Simulation summary

## t-hafnia
DFT-PBE results
remark: without LO-TO splitting
highest-frequency Γ mode without LO–TO splitting: 651 1/cm
experiment: HfO2 (P21/c): highest zone-centre phonon 773 cm⁻¹ (Raman scattering)

## silicon dioxide (C2, No. 5)
HSE06@PBE results
calculated VBM–CBM gap: 7.48 eV
experiment: SiO2 (amorphous, fused silica): band gap 9.0 eV (298 K)

## SiGe$_5$N$_8$ (I$\bar{4}$, No. 82), +1% biaxial strain in the (001) plane
DFT-PBE results
electron effective mass m*: 0.23 m_e

## Ir$_2$Co$_5$Ni (C2/m, No. 12)
DFT-PBEsol results
volume: 11.5 A^3/atom